Compound & Symmetry & Case & observed & Method & Remark & V/N [Å³/atom] \\
\hline
beta-V2O5 & P21/m, no. 11 & -1.2% uniaxial deformation along [100] & unstrained V2O5 (Pmmn): volume = 12.80 Å³/atom (292 K, diffraction) & DFT (LDA) & - & 10.7 \\
B2NAs & P-4m2, no. 115 & +0.8% uniaxial deformation along [001] & - & DFT-HSE06 & - & 9.5 \\
Al2CO & R-3m, no. 166 & (10-10) plane strained biaxially by +1.5% & - & DFT-r2SCAN & - & 10.1 \\
Hg2Mg2Se3Te & P-4m2 & - & - & DFT-HSE06 & - & 29.2 \\
YCo2B2 & I4/mmm, no. 139 & - & volume = 11.84 Å³/atom (diffraction) & GAM & doubtful: it relaxed to a cell whose proportions differ from the given one's by over 8% & 10.8 \\
Zr2Sn2PtS10 & P-3m1, no. 164 & - & - & r2SCAN+rVV10 & - & 22.0 \\
Y2Cu2Sn & Cmmm, no. 65 & - & - & PET-OMat-S (machine-learned potential) & - & 21.2 \\
MgPbF6 & Fm-3m, no. 225 & - & MgPbF6 (R-3): volume = 13.88 Å³/atom (diffraction) & mBEEF & - & 16.4 \\
Hg3STe2 & C2, no. 5 & - & - & PET-MAD-S 1.6 (machine-learned potential) & - & 31.0 \\
PbZn3Se3Te & Pmm2, no. 25 & - & - & DFT-PBEsol & - & 27.2 \\
MgSnBr6 & R-3 & +1.5% biaxial strain in the (0001) plane & - & DFT-PBEsol & - & 28.6 \\
PtTa2S4Se2 & C2/m, no. 12 & - & - & vdW-DF-C09 & - & 19.4 \\